{"compound": "orthorhombic CuSiAsTe", "space_group": "Pmn21, #31", "method": "r²SCAN", "calculated band gap [eV]": 0.00}
{"compound": "cubic FeCo7", "space_group": "Fm-3m, #225", "system": "dilute Cu dopant", "method": "r²SCAN", "heat of solution of Cu [eV]": 0.30, "heat of solution of Cu at saturation [eV]": 0.30, "change of volume by one atom of Cu [Å³]": -0.4, "excess of the heat at saturation over that from the element [eV]": 0.00}
{"compound": "orthorhombic SrCu4Ag (2 0 1) surface", "space_group": "Cmmm, #65", "method": "r²SCAN", "work function [eV]": 3.37}
{"compound": "tetragonal Ti2ReB2", "space_group": "P4/mbm, #127", "method": "r²SCAN", "shear modulus [GPa]": 203, "Young's modulus [GPa]": 485}
{"compound": "tetragonal Cr5Si3", "space_group": "I4/mcm, #140", "method": "GGA-PBEsol", "volume [Å³ per atom]": 11.4, "measured": "volume = 12.18 Å³/atom (diffraction)"}
{"compound": "hexagonal SrPd3Cu2", "space_group": "P6/mmm, #191", "method": "r2SCAN+rVV10", "calculated band gap [eV]": 0.00}
{"compound": "tetragonal MnCoAl2 (1 0 2) surface", "space_group": "P4/mmm, #123", "method": "RPBE", "adsorption energy of O by RPBE [eV]": -1.117}
{"compound": "rhombohedral Sr3(AsO4)2", "space_group": "R-3m, #166", "method": "HSE", "calculated least direct gap [eV]": 6.21}
{"compound": "orthorhombic HfMoAl (1 3 0) surface", "space_group": "Cmcm, #63", "method": "r²SCAN", "surface energy [J/m²]": 2.26}
{"compound": "Zr4GaN2", "space_group": "Cmcm", "system": "(130) surface", "method": "RPBE", "adsorption energy of H by RPBE [eV]": -1.25}
{"compound": "trigonal Ho3AlC3 (0001) surface", "space_group": "P3m1, #156", "method": "r2SCAN+D4", "surface energy [J/m²]": 0.45}
{"compound": "hexagonal CaCoOS", "space_group": "P63mc, #186", "method": "r2SCAN+U", "calculated least direct gap [eV]": 2.52}
{"compound": "Ti6C", "space_group": "P-31m", "method": "r²SCAN", "volume [Å³ per atom]": 15.8}
{"compound": "tetragonal Mg2RhAg", "space_group": "P4/mmm, #123", "method": "r2SCAN+rVV10", "volume [Å³ per atom]": 16.1}
{"compound": "orthorhombic Ba3AlSb3", "space_group": "Cmce, #64", "system": "V_Al⁰", "method": "r2SCAN+rVV10", "change of the net moment by a vacancy [μB]": 0.00}
{"compound": "monoclinic BiNiO(AsO4)", "space_group": "P21/c, #14", "method": "r2SCAN+U", "net moment [μB per atom]": 0.00}
{"compound": "In5Te3", "space_group": "Cmcm", "method": "r2SCAN+rVV10", "energy of formation [eV per atom]": -0.21}
{"compound": "orthorhombic YMn2GeC (1 1 2) surface", "space_group": "Cmcm, #63", "method": "r²SCAN", "remark": "on (112), C next to Mn and Y, H to Ge, Mn and Y", "energy of CH4's fragments side by side in r2SCAN [eV]": 0.40}
{"compound": "BaAg2GeS4", "space_group": "I-42m", "method": "r²SCAN", "net moment [μB per atom]": 0.00}
{"compound": "orthorhombic BaSrAuSi3 (0 1 0) surface", "space_group": "Fmmm, #69", "method": "r²SCAN", "surface energy [J/m²]": 1.01}
{"compound": "Ta5VC6", "space_group": "C2/m", "method": "r2SCAN+rVV10", "density [g/cm³]": 13.17, "energy above competing phases [meV/atom]": 18, "cohesive energy [eV/atom]": 8.43, "states at Fermi level [per eV per atom]": 0.30}
{"compound": "tetragonal Ag16BiIn7B8S32 (2 1 1) surface", "space_group": "I-4, #82", "method": "r²SCAN", "surface energy [J/m²]": 0.44}
{"compound": "tetragonal Cs2HgF4", "space_group": "I4/mmm, #139", "method": "r2SCAN+rVV10", "net moment [μB per atom]": 0.00}
{"compound": "cubic V6IrSi (2 1 0) surface", "space_group": "Pm-3, #200", "method": "r²SCAN", "surface energy [J/m²]": 2.82}